At the DFT-PBEsol level, Pb₂HfTiO₆ (No. 99) shows an atomic volume of 13.3 Å3/atom.

According to DFT-r2SCAN, MgGeN₂ (No. 160) (-0.8% biaxial strain in the (0001) plane) has an atomic volume of 11.8 Å3/atom.

According to DFT-PBEsol, NaCl-type CaTe has an atomic volume of 31.2 Å3/atom. Measurements on it find a volume of 31.93 Å³/atom (diffraction).

At the GFN1-xTB (tight binding) level, SiSn (Cm) (+1.5% biaxial strain in the (001) plane) shows an atomic volume of 27.1 Å3/atom.

According to DFT-PBE, Cu₂TaNbS₆ (No. 26) (+1.6% uniaxial strain along [010]) has an atomic volume of 20.4 Å3/atom.

At the GFN1-xTB (tight binding) level, ordered Ge₀.₆₂₅Si₀.₃₇₅ (No. 8) shows an atomic volume of 23.4 Å3/atom.

According to DFT-PBEsol, Sr₂PbSnO₆ (No. 123) has an atomic volume of 14.3 Å3/atom.

According to PET-MAD-S 1.6+D3(BJ) (machine-learned potential), ordered AlSe₀.₅S₀.₅ (No. 187) (P-6m2 order with 33% unlike pairs) has an atomic volume of 23.3 Å3/atom.

At the DFT-PBE level, TaTiN2 (Imm2) (+2% biaxial strain in the (010) plane) shows an atomic volume of 10.8 Å3/atom.

At the DFT-PBE level, PbHg₆S₇ (No. 160) shows an atomic volume of 28.2 Å3/atom.

According to EAM (force field), Mg₃Al₄ (No. 12) (+1% biaxial strain in the (001) plane) (remark: doubtful: it relaxed to a cell whose proportions differ from the given one's by over 8%) has an atomic volume of 19.3 Å3/atom.

According to PBEsol+D3(BJ), NaSb₂ (No. 227) has an atomic volume of 28.0 Å3/atom.

According to DFT-PBEsol, CaSnHf₂O₆ (No. 123) (at 2 GPa) has an atomic volume of 13.6 Å3/atom.

At the SevenNet-0 (machine-learned potential) level, TaWCr₂P₄ (No. 38) (remark: doubtful: it relaxed to a cell whose proportions differ from the given one's by over 8%) shows an atomic volume of 13.7 Å3/atom.

According to vdW-DF-cx, zincite (ZnO) has an atomic volume of 12.1 Å3/atom. Experiment gives it a volume of 11.90 Å³/atom (293 K, diffraction).

According to PET-OMat-S (machine-learned potential), MgAl₂CGe (No. 156) (-1.2% uniaxial strain along [0001]) has an atomic volume of 15.6 Å3/atom.